| Crystal | Space group | Theory | Volume [Å³ per atom] | experiment |
|---|---|---|---|---|
| Cu2CaLiSb2 | P-3m1, trigonal | r2SCAN meta-GGA | 20 | - |
| RhPtSBr5 | P-1, triclinic | r2SCAN+rVV10 | 25 | - |
| PtSrSb | P-6m2, hexagonal | r2SCAN meta-GGA | 27 | - |
| GaBiS2 | Fd-3m, cubic | r2SCAN+D4 | 23 | - |
| HgICl | Cmc21, orthorhombic | r2SCAN+rVV10 | 34 | - |
| barium diazenide | C2/c, monoclinic | r2SCAN+rVV10 | 18 | volume 18.37 Å³/atom (295 K, diffraction) |
| Ga2Sr2I | R-3m, rhombohedral | r2SCAN meta-GGA | 31 | - |
| PtC2N2 | Amm2, orthorhombic | r2SCAN meta-GGA | 18 | - |
| IrV6Si | Pm-3, cubic | r2SCAN meta-GGA | 13 | - |
| BiYLi2S4 | R-3m, rhombohedral | GGA-PBE | 21 | - |
| HfS2 | R-3m | r2SCAN meta-GGA | 26 | - |
| CuAg2SbTe4 | I-42m, tetragonal | r2SCAN meta-GGA | 31 | - |
| WHo6O12 | R-3, rhombohedral | r2SCAN meta-GGA | 13 | volume 13.48 Å³/atom (diffraction) |
| BiRbS2 | R-3m, rhombohedral | HSE06 hybrid DFT | 29 | - |
| caesium tetrachloromercurate | P21/c, monoclinic | r2SCAN meta-GGA | 36 | volume 34.84 Å³/atom (diffraction) |
| SrBaSb3 | Imm2, orthorhombic | r2SCAN+rVV10 | 34 | - |
| antimony sulfide bromide | Pnma, orthorhombic | r2SCAN+D4 | 27 | volume 26.18 Å³/atom (diffraction) |
| PbPd(CO3)2 | P-1 | r2SCAN meta-GGA | 13 | - |
| CuFeS2 | I-42d | r2SCAN+rVV10 | 18 | volume 18.22 Å³/atom (diffraction) |
| K3P4F3 | P2/m | r2SCAN+rVV10 | 18 | - |
| Ir2NaAs2 | I4/mmm, tetragonal | r2SCAN+rVV10 | 19 | - |
| CuYCs2Br6 | Fm-3m, cubic | r2SCAN meta-GGA | 33 | - |
| Hg2SbF6 | Cmmm, orthorhombic | r2SCAN+rVV10 | 17 | - |
| Ag3GeS3Cl | Cmc21 | r2SCAN meta-GGA | 23 | - |
| Rb3AsSe4 | R3c, rhombohedral | r2SCAN meta-GGA | 35 | - |
| BaAg2Bi2 | Cmmm | r2SCAN meta-GGA | 30 | - |
| titanium tritelluride | P21/m, monoclinic | r2SCAN+rVV10 | 27 | - |
| half-Heusler OsHfTe | - | rev-vdW-DF2 | 21 | - |
| Ag2BaS2 | I41/amd, tetragonal | r2SCAN meta-GGA | 27 | Ag2BaS2 (P-3m1): volume 23.97 Å³/atom (diffraction) |
| Zn2Cu3Sr | P6/mmm, hexagonal | r2SCAN meta-GGA | 17 | - |
| dimagnesium diborate | P-1, triclinic | r2SCAN meta-GGA | 9 | volume 9.57 Å³/atom (diffraction) |
| HfCsIO6 | P312, trigonal | r2SCAN+rVV10 | 18 | - |